With DFT-r2SCAN, we obtain for Hf3Si2 (space group P4/mbm) a V/N of 17.9 Å^3/atom.
With r²SCANh, we obtain for Sc15W16SbN48 (space group P1) (treated as non-magnetic) a V/N of 11.6 Å^3/atom.
Calculations on Fe5Co3 (space group Im-3m) with OFR2 yield a V/N of 11.1 Å^3/atom.
With DFT-r2SCAN, we obtain for Cd16RuSi15N32 (space group P1) a V/N of 12.0 Å^3/atom.
With DFT-HSE06, we obtain for WTe3O12 (space group R-3c) a V/N of 11.9 Å^3/atom.
With DFT-r2SCAN, we obtain for Ge(TeO3)2 (space group P21/c) a V/N of 15.3 Å^3/atom. In experiments on it, the volume is 14.81 Å³/atom (293 K, diffraction).
Calculations on Ag2SnTe3 (space group Imm2) with r²SCAN+rVV10 yield a V/N of 32.9 Å^3/atom.
Calculations on AgCu15Ga16Te16S16 (space group P1) with r²SCANh yield a V/N of 22.8 Å^3/atom.
With DFT-r2SCAN, we obtain for Zr36B (space group P-3m1) (treated as non-magnetic) a V/N of 23.2 Å^3/atom.
Calculations on α-silver gallium oxide with r²SCANh yield a V/N of 11.9 Å^3/atom. Experimentally, AgGaO2 (Pna21) has a volume of 13.59 Å³/atom (293 K, diffraction).
Calculations on Li2Co3B2 (space group Pbam) with DFT-r2SCAN yield a V/N of 9.0 Å^3/atom.
Calculations on AlVW2O8 (space group P2/c) with r²SCAN+U yield a V/N of 10.4 Å^3/atom.